Within PBEsol, Ga₃Al₃As₃Sb₂P [No. 157] is found to have a hole effective mass (harmonic mean over directions) of 0.179 mₑ, a Hill shear modulus of 37.35 GPa, a VRH Young's modulus of 94.40 GPa, a highest Γ-point phonon frequency of the simulation cell of 389.2 1/cm, a formation energy referenced to the P3m1 phases of GaAlAsSb and GaAlAsP of -6.770 meV/atom and a ν_H of 0.264.

hexagonal close-packed Ge was studied in PBEsol, where its V/N equals 18.4 Å3/atom. In experiments on Ge (Fd-3m), the volume is 22.64 Å³/atom (298 K, diffraction).

TaRuNiAl [P4mm] was studied in PBE, where its density of states within about 0.2 eV of the Fermi energy equals 0.914 states/eV per atom and its mean Fermi velocity ⟨v_F⟩ equals 2.993 10⁵ m/s.

Within PBEsol, a nanosheet of GeSe is found to have a calculated E_gap of 1.04 eV.

Within MACE-MPA-0 (machine-learned potential), a neutral Al vacancy in GaAlAsSb [R3m] (28-atom cell, from the pure elements) is found to have a formation enthalpy of 1.56 eV.

A nanosheet of delta-GaSe (4 layers) was studied in PBE0@PBE, where its electron affinity χ equals 3.32 eV. In the lab, GaSe (phase not stated) shows an electron affinity of 3.35 eV.

Within PBE+D3(BJ), the point defect In_{Sn} in TiSn₂Se₆ [No. 164] (1 in 8) is found to have a calculated HOMO-LUMO gap of 0.000 eV.

Within PET-MAD-S 1.6 (machine-learned potential), the (001) ZrTiSi₄ surface [No. 13] (8.5 Å film) is found to have a surface energy of 2.10 J/m².

The point defect Bi_{Re} in MoReS₂Te₂ [No. 44] (1 in 4) was studied in PBE, where its energy of substitution equals 2.13 eV.

Within PBE, the (100) PdPtGe₂ surface [No. 31] (5.5 Å film) is found to have a calculated E_gap of 0.00 eV.

Within LDA, a nanosheet of CdI2-type FeBr₂ (1 layer) is found to have a work function Φ of 5.06 eV.

Within PET-OMat-S (machine-learned potential), the point defect Ge_{In} in corundum-type In₂O₃ (1 in 12) is found to have an energy of substitution of 0.84 eV.

Within PBEsol, Nb substituting for Zr in HfZr [P-6m2] (under +2% of biaxial strain in the (0001) plane, 1 in 18) is found to have an energy of substitution of 0.66 eV.

Within LAK, the neutral point defect v_{Ge} (site 2 of 6) in Ge₃Si₂C [No. 8] (36-atom cell, from the pure elements) (remark: doubtful: it includes the strain energy of another functional's geometry) is found to have a formation enthalpy of 0.96 eV.

Within B3LYP, a (001) slab of wulfenite (PbMoO₄) [No. 88] (6.0 Å film) is found to have a calculated E_g (direct) of 4.765 eV.

A neutral Ge vacancy (site 3 of 4) in GeSi3 [P3m1] (48-atom cell, Si-rich) was studied in PBE (remark: doubtful: it includes the strain energy of another functional's geometry), where its formation enthalpy equals 2.51 eV.